First-principles data

LDA gives Co (space group Im-3m) a net spin moment of 1.7 Bohr magnetons per atom. As measured, it has a saturation moment per atom of 1.41 μB (bcc).

LDA gives La2MnCoPb2 (space group P-4m2) a net spin moment of 0.6 Bohr magnetons per atom.

PBE predicts that LiAgMn2O4 (space group P2/m) has a heat of formation of -1.4 eV atom⁻¹.

PET-OMAD-S (machine-learned potential) gives ZrC (space group Fm-3m) (with the lattice vectors of TaC) a compression modulus of 416 GPa. In experiments on unstrained ZrC (cubic, Fm-3m), the bulk modulus is 223 GPa (polycrystal, 293 K).

PBEsol predicts that Cs3NbO8 (space group I-42m) (remark: without LO-TO splitting) has a top zone-centre optical mode of 909 cm-1. Measurements on it find a highest zone-centre phonon of 835 cm⁻¹ (powder, room-temperature Raman).

SevenNet-0 (machine-learned potential) predicts that Nb3VC4 (space group Pm-3m) has a compression modulus of 321 GPa.

optB88-vdW gives CrTiCN (space group R3m) (ε_biax = -3% in the (0001) plane, all other strains zero) (remark: doubtful) a net spin moment of 0.2 Bohr magnetons per atom.

GW (G₀W₀@PBE) gives 3C-SiC a theoretical band gap of 2.2 eV. Experiment gives SiC (F-43m) a band gap of 2.39 eV (3C).

RPBE gives In3PAsSb (space group P3m1) a heat of formation of -0.2 eV atom⁻¹.

MACE-MPA-0 (machine-learned potential) predicts that ordered Cd0.25Zn0.75S (space group Amm2) has a mean atomic volume of 22 Å³ per atom.

LDA predicts that Ni3Zn3Ge2 (space group Pm) (+1% biaxial strain in the (001) plane) has a theoretical band gap of 0.0 eV.

PBE predicts that YScAl2N4 (space group Pmm2) has a maximum first-shell bond length around aluminum of 2.303 angstrom.

PBE predicts that In3Al2PSb4 (space group R3m) has an average DOS within approximately ±0.2 eV of the Fermi level of 0.046 states/eV per atom.

LDA predicts that ordered Ga0.5Al0.5P (space group P-4m2) (ε_biax = -2.4% in the (100) plane, all other strains zero) has a CBM effective mass of 0.32 m_e.

r2SCAN+rVV10 predicts that ordered PbS0.25Se0.75 (space group Pmm2) (starting from the Pm structure) has a density of 8.013 g/cm^3, a ⟨dNN⟩ of 3.002 angstrom, a unit-cell edge length a of 4.309 angstrom, a lattice parameter b of 12.22 angstrom, a lattice parameter c of 4.319 angstrom and a minimum distance from Pb to any other atom of 2.943 angstrom.

PBE gives AuZn3 (space group Pm-3m) a lowest zone-center optical phonon frequency (negative if imaginary) of 70.94 cm-1.